DFT results

We ran r²SCAN on monoclinic Cu2NiO3 in C2/c, No. 15 and found that its cell volume per atom is 9.6 Å3/atom.

When Ti4Co7Si4 in P-43m is calculated with r²SCAN, the cell volume per atom is 12.1 Å3/atom.

We ran r²SCAN on CoB in I41/amd and found that its cell volume per atom is 7.7 Å3/atom. In the lab, CoB (Pnma) shows a volume of 7.86 Å³/atom (diffraction).

When monoclinic CrO(SO4) in C2/c, No. 15 is calculated with r2SCAN+U, the cell volume per atom is 11.5 Å3/atom.

We ran r²SCAN on monoclinic HgCd2O3 in C2, No. 5 and found that its cell volume per atom is 14.1 Å3/atom.

We ran r²SCAN on cubic TcAl4 in Im-3m, No. 229 and found that its cell volume per atom is 19.2 Å3/atom.

When cubic Ti2CoIr in Fm-3m, No. 225 is calculated with r²SCAN, the cell volume per atom is 14.2 Å3/atom.

When orthorhombic AgAuS in Cmcm, No. 63 is calculated with HSE06+D3, the cell volume per atom is 19.7 Å3/atom.

We ran GGA-PBE on tetragonal K3FeO4 in I-42m, No. 121 and found that its cell volume per atom is 19.4 Å3/atom. Measurements on K3FeO4 (Pnma) find a volume of 17.15 Å³/atom (diffraction).

When orthorhombic CoPS in Pmn2_1, No. 31 is calculated with GGA-PBE, the cell volume per atom is 13.6 Å3/atom.

When monoclinic Tl2CO3 in Cm, No. 8 is calculated with r²SCAN, the cell volume per atom is 19.2 Å3/atom.

When monoclinic CoVO3 in Cc, No. 9 is calculated with r2SCAN+U, the cell volume per atom is 9.9 Å3/atom.

We ran r2SCAN+rVV10 on monoclinic Sr(OH)F·H2O in Cm, No. 8 and found that its cell volume per atom is 11.2 Å3/atom.

When tetragonal Fr3Ra2SbBr4 in P4/mmm, No. 123 is calculated with r2SCAN+rVV10, the cell volume per atom is 40.2 Å3/atom.

When cubic CsCu3CdF12 in P2_13, No. 198 is calculated with r²SCAN, the cell volume per atom is 16.5 Å3/atom.

We ran GGA-PBE on tetragonal CsTlTiO4 in I-4, No. 82 and found that its cell volume per atom is 23.1 Å3/atom.